Calculated properties

HSE06 run on AgZnGaS3 (space group #8), (001) biaxial strain, ε_∥ = +2%, ε_⊥ = 0 (remark: doubtful) finished: hole eff. mass (directional harmonic avg.) = 1.144 m_e
PBEsol run on Hf2Sn (space group #139) finished: mean atomic volume = 21 Å3/atom
PBEsol run on Ce2HfO6 (space group P-3m1) finished: hole eff. mass (directional harmonic avg.) = 1.842 m_e
HISS run on Pt4NiAl2Ru3 (space group #38) finished: calculated band gap E_g = 0.0 eV
Stillinger-Weber (force field) run on CdHg4Se2Te3 (space group #119) finished: incompressibility = 46 GPa
HSE06 run on CaSiN2 (space group #129) finished: mean atomic volume = 11 Å3/atom; vs observed: CaSiN2 (Pbca): volume = 12.11 Å³/atom (150 K, diffraction)
r²SCAN+D3(BJ) run on hcp Ar, under 2 GPa finished: hole eff. mass (directional harmonic avg.) = 2.024 m_e
r²SCAN run on MoWPt6Ge8 (space group R3) finished: D_calc = 13.40 g/cm3, ⟨d_NN⟩ = 2.581 Å, unit cell dimension a = 7.187 Å, cell length c = 16.88 Å, average distance from the Pt site to its 13 nearest neighbors = 2.892 Å
LDA run on La4IrO7 (space group C2/m), at 8 GPa finished: calculated band gap E_g = 0.0 eV
HSEsol run on Fe3Co2 (space group C2/c) finished: density of electronic states g(E) within roughly 0.2 eV on either side of the Fermi level = 0.823 states/eV per atom
r²SCAN run on PbSb2O6-type NiSb2O6, under 3 GPa finished: unit cell dimension a = 5.151 Å, cell length c = 4.366 Å, D_calc = 6.590 g/cm3, ⟨d_NN⟩ = 2.000 Å, shortest center-to-vertex distance in the Ni coordination polyhedron = 2.116 Å, longest Ni–neighbour distance in the first coordination sphere = 2.116 Å; vs observed: NiSb2O6 (P-31m) at ambient pressure: a = 5.076, c = 4.533 Å (powder XRD)
HSE06+D3(BJ) run on MoW3S7Te (space group #156) finished: conduction-band effective mass = 0.39 m_e
r²SCAN run on HgSnBi2 (space group Pmmn) finished: mean atomic volume = 30 Å3/atom
PBEsol run on Cd2Zr3O8 (space group #12), +1% equibiaxial strain in (010) finished: mean atomic volume = 14 Å3/atom
PBEsol run on KBiSSe (space group R3m), R3m order with 50% unlike pairs finished: hole eff. mass (directional harmonic avg.) = 1.456 m_e, relative energy vs. the R3m ordering with 33% heteroatomic pairs = 0.993 meV atom⁻¹
PET-OMat-S (machine-learned potential) run on SrMgCdSi2 (space group #131) finished: mean atomic volume = 23 Å3/atom
PBE0-1/3 run on MgCd3TeSe3 (space group R3m) finished: calculated band gap E_g = 3.0 eV
PET-OMat-S (machine-learned potential) run on kesterite Cu2ZnSnS4 finished: mean atomic volume = 20 Å3/atom; vs observed: volume = 20.02 Å³/atom (293 K, diffraction)
LDA run on HfSeH2 (space group #160) finished: minimum optical phonon frequency ω_min at the Γ point (imaginary modes negative) = 171.9 cm-1
HSE06 run on Ca2Ag8BiSb (space group #115) finished: calculated band gap E_g = 0.0 eV
HSE06+D3 run on C4H4O2 (space group #2), under 1 GPa finished: calculated band gap E_g = 5.2 eV
PBEsol run on BiF3 (space group #194) finished: median optical transition energy = 7.465 eV
M06-HF run on SrPtO3 (space group #182) finished: calculated minimum direct energy gap = 10.84 eV
LDA run on MgZr3Ir2NiGa2 (space group #38) finished: mean atomic volume = 16 Å3/atom